* Ba2Ge5S12 [P1]: r2SCAN+rVV10 atomic volume 24.4 A^3/atom
* Ta2NbAu [Ama2]: r2SCAN theoretical density 15.29 g/cm^3, energy relative to competing phases 42 meV atom⁻¹, atomization energy per atom 6.53 eV atom⁻¹, density of states at the Fermi level 1.66 per eV per atom
* LaKO2 [P6_3/mmc]: r2SCAN+rVV10 atomic volume 18.4 A^3/atom [expt.: LaKO2 (R-3m): volume 18.49 Å³/atom (diffraction)]
* IrOs5Ta2B [P4/nmm]: r2SCAN theoretical density 19.95 g/cm^3, energy relative to competing phases 32 meV atom⁻¹, atomization energy per atom 8.12 eV atom⁻¹, density of states at the Fermi level 0.54 per eV per atom
* BeNb2Hf4P [C2]: r2SCAN theoretical density 10.84 g/cm^3, energy relative to competing phases 63 meV atom⁻¹, atomization energy per atom 6.10 eV atom⁻¹, density of states at the Fermi level 0.74 per eV per atom
* LuMnNi4 [F-43m]: r2SCAN theoretical density 9.69 g/cm^3, energy relative to competing phases 7 meV atom⁻¹, atomization energy per atom 4.70 eV atom⁻¹, density of states at the Fermi level 0.81 per eV per atom
* VCr2O6 [P-1]: r2SCAN+U atomic volume 11.5 A^3/atom
* Bi2Eu2Ca2O [I4/mmm]: r2SCAN+rVV10 (remark: the magnetic order is undecided) largest local moment 6.81 μB, saturation magnetisation μ_0M_s 0.85 T, Fermi-level spin polarization magnitude 99 %, FM stabilisation energy against the most favourable competing order 1 meV per magnetic atom
* NiS3 [Pnnm]: r2SCAN+rVV10 atomic volume 16.4 A^3/atom
* SbBrF2 [C2]: PBE+D3 E_form -1.69 eV atom⁻¹
* GdOBr [R-3m]: r2SCAN+rVV10 largest local moment 6.86 μB, saturation magnetisation μ_0M_s 0.00 T, FM stabilisation energy against the most favourable competing order -4 meV per magnetic atom
* MoTl2NaF6 [Fm-3m]: r2SCAN+U atomic volume 16.0 A^3/atom [expt.: volume 16.17 Å³/atom (diffraction)]